Simulation summary

compound; space group; method; spin moment at the Os site [Bohr magnetons]; measured
OsO₂; P4₂/mnm; vdW-DF-cx; 0.00; -
C14 YOs2; P63/mmc; GGA-PBE; 0.00; -
LiCa₃OsO₆; R3̄c; r²SCAN0; 1.42; ordered moment 2.2 μB (for Os, neutron powder diffraction)
pyrochlore KOs₂O₆; -; r²SCAN+rVV10; 0.65; -
ScOs₂; P6₃/mmc; vdW-DF2; 0.00; -
CsOs₂O₆; Fd3̄m; HSE06+D3; 1.04; -
orthorhombic perovskite NaOsO₃; -; vdW-DF-cx; 0.67; ordered moment 1 μB (perovskite, for Os)